Computed values

[GGA-PBE] CsLiPt [P63/mmc]: crystal density = 6.26 g/cc, energy above the lowest-energy combination of other phases = 312 meV atom⁻¹, E_coh per atom = 2.72 eV per atom
[r²SCAN] ordered Ge0.5Si0.5P [R3m]: crystal density = 3.04 g/cc, energy above the lowest-energy combination of other phases = 29 meV atom⁻¹
[GGA-PBE] NbFeAs [P-62m]: maximum local magnetic moment = 1.41 μ_B, spontaneous magnetization = 0.00 T, absolute value of the spin polarization at E_F = 0.0 %, FM stabilisation energy against the most favourable competing order = -35 meV per magnetic atom
[DD-r2SCANH with spin-orbit coupling] AuCsO8Se2 [C2/m]: theoretical band gap = 4.84 eV
[r²SCAN] K2O4TlV [Ccc2]: enthalpy of formation = -2.10 eV per atom
[GGA-PBEsol] La2Au3Al5 [Ibam]: enthalpy of formation = -0.73 eV per atom
[r2SCAN+rVV10] AgTaI6 [C2221]: crystal density = 5.79 g/cc, energy above the lowest-energy combination of other phases = 44 meV atom⁻¹, E_coh per atom = 2.95 eV per atom
[GGA-PBE] Rh3Sm7 [P63mc]: mean atomic volume = 27.4 Å^3/atom
[HSE] As3ClHg2 [C2/c]: theoretical E_g^dir = 1.91 eV
[r²SCAN] CaCu4Mn3O12 [Im-3]: crystal density = 5.60 g/cc, energy above the lowest-energy combination of other phases = 204 meV atom⁻¹, E_coh per atom = 4.45 eV per atom, electronic density of states at the Fermi level N(E_F) = 0.47 per eV per atom
[HSE] LuO3Sb [Pnma]: theoretical E_g^dir = 3.87 eV
[r2SCAN+rVV10] AgTeTl [P63/mmc]: mean atomic volume = 29.2 Å^3/atom [experiment: AgTeTl (Pnma): volume 27.44 Å³/atom (diffraction)]
[r2SCAN+rVV10] Br7MoOW [P1]: mean atomic volume = 30.3 Å^3/atom
[GGA-PBE] CrSO4·H2O [C2/c]: mean atomic volume = 11.4 Å^3/atom
[DD-r2SCANH with spin-orbit coupling] Pb3Bi2Si3O12 [P63/m]: theoretical band gap = 4.66 eV
[r2SCANh] β-AsBiO4: enthalpy of formation = -1.42 eV per atom [experiment: AsBiO4 (phase not stated): formation enthalpy -795.21 kJ/mol (298.15 K)]
[r²SCAN] Cr2ReO6 [P42/mnm]: current spin polarization along the optimal direction = 0.0 %, maximal altermagnetic spin-splitting energy = 0.00 eV, average altermagnetic (AM) splitting of opposite-spin bands = 0.000 eV, energy by which the lowest altermagnetic ordering is favored over its best non-AM competitor = -14.0 meV per magnetic atom
[r2SCAN+U] BaNiO2 [Ima2]: energy above the lowest-energy combination of other phases = 180 meV atom⁻¹
[r2SCAN+rVV10] FeLi3N2 [I-42d]: magnetic moment per atom = 0.00 μ_B/atom
[r2SCAN+rVV10] Be2MnP2 [P42/nmc]: enthalpy of formation = -0.38 eV per atom
[r²SCAN] Co2NbPd [I4/mmm]: enthalpy of formation = -0.06 eV per atom
[r2SCAN+U] CaMnTc2O6 [Pmc21]: theoretical band gap = 1.27 eV
[r2SCAN+rVV10] OsPS [P21/c]: enthalpy of formation = -0.65 eV per atom
[r2SCAN+rVV10] Na2PtBr6 [R-3]: mean atomic volume = 27.5 Å^3/atom